Calculated properties

compound	space group	theory	cell volume per atom [Å³ per atom]	expt.
cubic FeSnAs	No. 198	r²SCAN+rVV10	20.0	-
CuSc2GaO6	C2/m	r²SCAN+U	10.8	-
trigonal Cu3Nb2N3S	No. 156	r²SCAN+rVV10	13.2	-
orthorhombic PdTiO2	No. 51	r²SCAN+U	12.4	-
monoclinic NiPtGeO5	No. 9	r²SCAN+U	10.3	-
cubic CsTlMnCl6	No. 216	hybrid DFT (HSE06)	30.2	-
Cs2NiCoO4	P-1	r²SCAN+U	17.9	-
orthorhombic ScVMoO7	No. 62	r²SCAN+rVV10	18.4	-
rutile titania	-	DFT (r2SCAN)	10.4	volume = 10.41 Å³/atom (diffraction)
CoRhBi	I-4m2	r²SCAN+rVV10	19.2	-
ZrMn3Rh4Ga2	R-3m	DFT (r2SCAN)	14.6	-
rhombohedral BaCo2RuO5	No. 166	r²SCAN+U	13.0	-
hexagonal TaPt2B	No. 194	DFT (r2SCAN)	13.9	-
Mn3Zn2Ge5	Cmcm	DFT (r2SCAN)	17.3	-
tetragonal MnHfN2	No. 141	DFT (r2SCAN)	11.3	-
Li3CaCuTe3	R3m	r²SCAN+rVV10	23.7	-